| crystal | space group | system | functional | remark | result | expt. |
|---|---|---|---|---|---|---|
| CuSc<sub>3</sub>Si<sub>2</sub>Zn<sub>3</sub> | P-62m, no. 189 | - | DFT (PBEsol) | - | volume per atom 16 Å3/atom | - |
| In<sub>4</sub>Rh<sub>3</sub> | R-3m, no. 166 | - | DFT-LDA | doubtful: it includes the strain energy of another functional's geometry | formation energy -0.4 eV atom⁻¹ | - |
| Li<sub>2</sub>LuSe<sub>4</sub>Y | P2/m, no. 10 | in the unit cell of Li<sub>2</sub>LaYSe<sub>4</sub> | DFT (r2SCAN) | without LO-TO splitting | highest optical phonon frequency at Γ 242 cm^-1 | - |
| B1 CaSe | - | - | WC | - | volume per atom 25 Å3/atom | - |
| Mg<sub>2</sub>NiSc<sub>2</sub> | I4/mmm, no. 139 | (001)-plane biaxial strain: +2% | MACE-MPA-0 (machine-learned potential) | - | ΔE vs. the undeformed cell 4.527 meV/atom; mean in-plane stress σ<sub>∥</sub> (positive = tensile) 1.765 GPa | - |
| C<sub>4</sub>MoTa<sub>2</sub>V | R3m, no. 160 | - | DFT (PBEsol) | - | frequency of the lowest Γ-point optical mode (negative values denote imaginary frequencies) 79.82 cm^-1 | - |
| Cd<sub>3</sub>Hg<sub>2</sub>MgSe<sub>6</sub> | P3m1, no. 156 | - | DFT (r2SCAN) | without LO-TO splitting | highest optical phonon frequency at Γ 294 cm^-1 | - |
| SSe<sub>4</sub>Zn<sub>5</sub> | I-4m2, no. 119 | - | DFT (r2SCAN) | - | theoretical bandgap energy 2.0 eV | ZnS0.2Se0.8 (P63mc): band gap 2.84 eV (nanostructure, UV-vis absorption edge) |
| ClHK<sub>2</sub>S | P2<sub>1</sub>/m, no. 11 | - | DFT (r2SCAN) | doubtful | direction-averaged hole mass m<sub>h</sub> (harmonic mean) 2.063 m0 | - |
| Ti2W3 | R-3m | +1% biaxial strain in the (0001) plane | EAM (force field) | - | frequency of the lowest Γ-point optical mode (negative values denote imaginary frequencies) 126.2 cm^-1 | - |
| CHf<sub>2</sub>N | Pmmn, no. 59 | - | DFT (PBEsol) | - | bulk resistivity at room temperature 11 uOhm cm | - |
| LiSe<sub>2</sub>Y | R3m, no. 160 | - | DFT (r2SCAN) | - | volume per atom 24 Å3/atom | - |